First-principles data

formula  space group  functional  formation enthalpy [eV/atom]  lab value
orthorhombic ScCuCl₄  Cmcm, orthorhombic  r²SCAN+D4  -1.82  -
tetragonal In₄Tl₂Hg₂PtAc₂  P4/mmm, tetragonal  r2SCAN  -0.49  -
hexagonal BiYb₂  P6₃/mmc, hexagonal  r2SCAN  -0.70  -
hexagonal PtSrP  P-6m2, hexagonal  r2SCAN  -1.25  -
hexagonal V₂Zr₃Si₃  P6₃/mcm, hexagonal  PBEsol  -0.81  -
AlVO2F4  Pc  r²SCAN+rVV10  -3.27  -
rhombohedral NbRbO₃  R3m, rhombohedral  r2SCAN  -2.70  -
monoclinic BaHBO₂  P2₁/c, monoclinic  r2SCAN  -2.25  -
monoclinic Ca₄C₃H₄  C2/m, monoclinic  r²SCAN+rVV10  -0.47  -
AgPbSeBr  P3m1  r2SCAN  -0.57  -
cubic IrLi₂Si  F-43m, cubic  HSE06  -0.56  -
BaIn2Ga2  I4/mmm  r2SCAN  -0.51  -
Zr3Po3I2Cl12  P2  rev-vdW-DF2  -1.47  -
La2GeI2  R-3m  HSE06+D3  -1.46  -
orthorhombic LaI₃  Cmcm, orthorhombic  r²SCAN+rVV10  -1.77  formation enthalpy = -160 kcal/mol, or -1.73 eV/atom (298 K)
TlGeBr3  R-3  PBE  -0.71  -
triclinic ordered Cs₀.₅Na₀.₅BeCl₃  P1, triclinic  r²SCAN+rVV10  -1.96  -
orthorhombic MgLi₂H₄  Imma, orthorhombic  r²SCAN+rVV10  -0.38  -
hexagonal NbYC₂  P-6m2, hexagonal  r2SCAN  -0.49  -
orthorhombic AlBe₃LiS₅  Pna2₁, orthorhombic  r2SCAN  -1.28  -
trigonal Sn₂CaN₂  P-3m1, trigonal  PBEsol  -0.41  -
fluorite-type PdH₂  -  r2SCAN  0.06  -
tetragonal RuFeYbP₂  I-4m2, tetragonal  r2SCAN  -0.92  -
Ba2PdPt  Pmma  r2SCAN  -0.74  -
Li2Tm3PS4  P3m1  r2SCAN  -2.06  -
monoclinic AlLiNa₂F₆  C2/c, monoclinic  r²SCAN+rVV10  -3.43  -
Hf2SnC MAX phase  P63/mmc  r2SCAN  -0.83  -
hexagonal ZrHf₂N  P6₃/mmc, hexagonal  r2SCAN  -0.98  -
monoclinic InBr₃  C2/m, monoclinic  vdW-DF-cx  -0.82  formation enthalpy = -428.8 kJ/mol (at 298 K)
NiSb2  Pa-3  r2SCAN  -0.15  NiSb2 (ε, Pnnm): formation enthalpy = -74.1 kJ/mol, or -0.256 eV/atom
tetragonal AlTm₂Ge₂  P4/mbm, tetragonal  r2SCAN  -0.78  -
rhombohedral PaKF₆  R-3, rhombohedral  r2SCAN  -3.84  -